DFT results

[r2SCAN meta-GGA] sodium titanium nitride (NaTi3N4) (space group No. 166): volume = 10.3 Å³ per atom
[r2SCAN meta-GGA] ZnSc3InGa4TiO15 (space group No. 12): static dielectric constant = 37.8
[r2SCAN meta-GGA] iron germanide (Fe5Ge4) (space group No. 87): mean surface energy of the equilibrium shape = 1.10 J/m², share of the equilibrium shape on its main form of face = 57 %, flatness of the equilibrium shape = 1, elongation of the equilibrium shape = 1.35, sphericity of the equilibrium shape = 0.89, formation energy of a 5 nm particle = 0.203 eV per atom
[r2SCAN meta-GGA] lanthanum carbide (La4C5) (space group No. 55): formation energy = -0.30 eV per atom
[r2SCAN meta-GGA] Fe-Al compound Fe7Al (space group No. 139), (112)-oriented surface: work function = 4.17 eV
[r2SCAN meta-GGA] CsSr3Mg7Al9N16 (space group No. 1): bulk modulus = 136 GPa
[the study of doping limits (r2SCAN+rVV10, against HSE06's band edges)] Hg2CdTe2S (space group No. 36): n-type doping limit below the conduction-band bottom = -0.51 eV, p-type doping limit above the valence-band top = -0.07 eV, higher doping limit = -0.07 eV
[r2SCAN+rVV10] Cs2CuGaAs2 (space group P42/m): bulk modulus = 25 GPa
[r2SCAN+U] samarium nickel oxide (SmNiO3) (space group No. 148): volume = 10.8 Å³ per atom [lab value: SmNiO3 (Pnma): volume 10.96 Å³/atom (diffraction)]
[r2SCAN meta-GGA] Pt3Ga2Si4 (space group Pmmn): volume = 16.3 Å³ per atom
[r2SCAN+rVV10] (120) Hg4TeS3 surface (space group No. 31) (remark: perhaps lowered by a distortion): surface energy = 0.27 J/m²
[the study of a defect (r2SCAN+rVV10, against HSE06's band edges)] Be2GeSiP4 (space group No. 121), hydrogen interstitial defect: defect's formation energy in mid-gap, under the growth that favours it = 1.58 eV
[r2SCAN meta-GGA] Ir5Sn7 (space group I4mm), (001) surface: surface energy = 1.15 J/m²
[r2SCAN meta-GGA] (010) Cs5Rb10Cu15SbO4(AsO4)9 surface (space group No. 8) (remark: may be polar): surface energy = 0.43 J/m²
[r2SCAN+rVV10] CaBe2As2 (space group I4/mmm) (remark: another defect is cheaper): energy of the cheapest swap of two unlike atoms = 4.12 eV
[r2SCAN meta-GGA] lead palladium chromium oxide (Pb7PdCr8O32) (space group No. 1): density = 5.77 g/cm³, energy above competing phases = 35 meV/atom, cohesive energy = 4.65 eV/atom